Simulation summary

Task: estimate the PBEsol result for a neutral S vacancy (V_S) (next to 4 Bi and 2 Sb) in a sheet of Bi₃SbS₃Te₃ (20-site supercell, all Δμ = 0 relative to the elemental phases) (remark: doubtful: it includes the strain energy of another functional's geometry).
Answer: energy of formation 1.73 eV

Task: estimate the r2SCAN result for Li incorporated on the Si sublattice (Li_Si) (next to 2 Ge and 2 Si) in Si₂CGe [Pmm2] (on 1 of 16 sublattice sites).
Answer: energy of substitution -0.46 eV

Q: What does HSE06+D3(BJ) give for the wurtzite lithium chloride(112̄0) surface (t_film = 7.9 Å)?
A: The calculated minimum vertical band gap is 7.149 eV.
In the lab, bulk LiCl (Fm-3m) shows a band gap of 9.4 eV.

Q: What does r2SCAN give for the orthorhombic tungsten phosphide(100) surface (t_film = 11.4 Å)?
A: The electron work function is 5.00 eV.

Q: What does r2SCAN give for the SrAlSi(112̄0) surface [P6̄m2] (t_film = 10.6 Å)?
A: The near-Fermi-level density of states (DOS, window half-width ≈ 0.2 eV) is 0.398 states/eV per atom.

Task: estimate the SCAN result for Zn incorporated on the Al sublattice (Zn_Al) in CoCuAl [F4̄3m] (doped with 12.5% zinc) (remark: doubtful: the cells may differ in a second way, such as a distortion that only some of them made, so their differences needn't come from the stated change).
Answer: near-Fermi-level density of states (DOS, window half-width ≈ 0.4 eV) 0.484 states/eV per atom, spin polarization near the Fermi level -15.51 %, net spin magnetisation per cell 14.2 μ_B and largest on-site spin moment 1.823 μ_B

Task: estimate the PBEsol result for the (101̄0) surface plane of tantalum monocarbide (TaC) [P6₃mc] (t_film = 8.8 Å) (remark: doubtful).
Answer: near-Fermi-level density of states (DOS, window half-width ≈ 0.2 eV) 0.352 states/eV per atom

Q: What does LDA give for Cd incorporated on the In sublattice (Cd_In) (next to 1 In and 3 Te) in In₃GaTe₂Se₂ [P3m1] (on 1 of 12 sublattice sites) (remark: doubtful: it includes the strain energy of another functional's geometry)?
A: The energy of substitution is 0.63 eV.

Task: estimate the PW91 result for Cs₂PtH₆ [Fm3̄m] (remark: doubtful: it includes the strain energy of another functional's geometry).
Answer: heat of formation -0.42 eV/atom

Q: What does WC give for the rock-salt zirconium monocarbide(001) surface [Fm3̄m] (t_film = 14.1 Å)?
A: The electron work function is 4.07 eV.
In experiments on ZrC (Fm-3m), the work function is 3.8 eV.

Task: estimate the vdW-DF-C09 result for the GeSiO₄(001) surface [P2₁] (t_film = 21.1 Å).
Answer: electron affinity χ 5.09 eV

Q: What does GLLB-SC give for SnSi₂Ge₃ [I4̄m2]?
A: The electron band mass is 0.21 m₀.